LAK gives rhombohedral BiFeO3 (R3c) a bulk modulus of 91 GPa. Experiment gives BiFeO3 (R3c) a bulk modulus of 100 GPa (powder, synchrotron XRD in a diamond anvil cell at room temperature).
r²SCAN+rVV10 gives wurtzite BeO (P63mc) a bulk modulus of 228 GPa. Experiment gives it a bulk modulus of 224.4 GPa (ground-state structure, not zinc-blende).